Crystal	Symmetry	System	Method	Volume [Å3/atom]	lab value
beta-vanadyl phosphate	-	-	r2SCAN+U	11.9	volume 11.87 Å³/atom (diffraction)
Zn6Mn5Ge3N14	P3, No. 143	-	r2SCAN meta-GGA	11.4	-
Sr2ZnSb2	Pm, No. 6	-	r2SCAN+rVV10	31.0	-
Sb2TeS5	Cmcm, No. 63	-	HSE06+D3	28.4	-
CaMg3(CO3)4	R32	-	r2SCAN meta-GGA	10.1	volume 10.19 Å³/atom (diffraction)
LiAl2PS2	Cmc21, No. 36	-	r2SCAN meta-GGA	20.1	-
ScGeO	P4/nmm	-	r2SCAN meta-GGA	15.6	-
SrCa2LaIr	P4/mmm	-	r2SCAN meta-GGA	38.9	-
copper molybdate (CuMoO4)	C2/m, No. 12	-	r2SCAN+U	13.5	CuMoO4 (P-1): volume 11.13 Å³/atom (diffraction)
Tl4TiSnO6	P21/m, No. 11	-	r2SCAN+U	20.4	-
Ba2Re2O9	P4/nmm, No. 129	-	GGA-PBEsol	16.6	-
LiRu7Rh4	P-6m2, No. 187	spin-unpolarized	r2SCAN meta-GGA	13.6	-
W2CuAl4Si	P-4m2, No. 115	-	r2SCAN meta-GGA	14.1	-
BaNd2CuO5	Pnma, No. 62	-	r2SCAN+U	15.0	BaNd2CuO5 (P4/mbm): volume 14.49 Å³/atom (diffraction)
LaZn2PN4	I-42m	-	r2SCAN meta-GGA	11.9	-
Li3Ba2NbN4	Cc	-	HSE06 hybrid DFT	15.5	-